Computed values

We ran WC on HfGeSi2O8 (P2/m) (remark: doubtful: it includes the strain energy of another functional's geometry) and found that its formation energy is -2.56 eV/atom.

When MoRh (R-3m, No. 166) is calculated with PET-OMat-S (machine-learned potential), the formation energy is -0.04 eV/atom.

We ran DFT-PBE on Ti4Al2CN (P-3m1) and found that its formation energy is -0.97 eV/atom.

When PdPt3 (Cmmm, No. 65) is calculated with revPBE (remark: doubtful: it includes the strain energy of another functional's geometry), the formation energy is 0.01 eV/atom.

When CuH6MgSn2 (Amm2, No. 38) is calculated with DFT-PBE, the formation energy is 0.27 eV/atom.

When AlNbRu2 (Fm-3m, No. 225) is calculated with r2SCAN+SOC (remark: doubtful: it includes the strain energy of another functional's geometry), the formation energy is -0.72 eV/atom.

We ran DFT-PBE on Pt3RuSi4Zr4 (Pm, No. 6) and found that its formation energy is -1.11 eV/atom.

When Hf4Nb (P-3m1) is calculated with DFT (LDA), the formation energy is 0.10 eV/atom.

We ran DFT (LDA) on ordered In0.375Ga0.375Al0.25P (P3m1, No. 156) (remark: doubtful: it includes the strain energy of another functional's geometry) and found that its formation energy is -0.33 eV/atom.

When C2SiTa (P63mc, No. 186) is calculated with DFT-PBEsol, the formation energy is 0.11 eV/atom.

We ran DFT-PBEsol on AlO6Sc3 (Cm, No. 8) and found that its formation energy is -3.49 eV/atom.

When Hg3S2Se (I-4m2) is calculated with DFT (LDA), the formation energy is -0.22 eV/atom.

We ran SevenNet-0 (machine-learned potential) on Ca2O6SnZr (I4/m, No. 87) and found that its formation energy is -2.74 eV/atom.

When Hg2O7Ru2 pyrochlore is calculated with DFT-PBEsol (remark: doubtful: it includes the strain energy of another functional's geometry), the formation energy is -0.80 eV/atom.

We ran DFT-PBE on Pd3Pt3Si2 (Pmmm, No. 47) and found that its formation energy is -0.39 eV/atom.

In experiments on PdSn4 (Ccce), the formation enthalpy is -135 kJ/mol. When PdSn4 (Ccce, No. 68) is calculated with DFT (LDA), the formation energy is -0.28 eV/atom.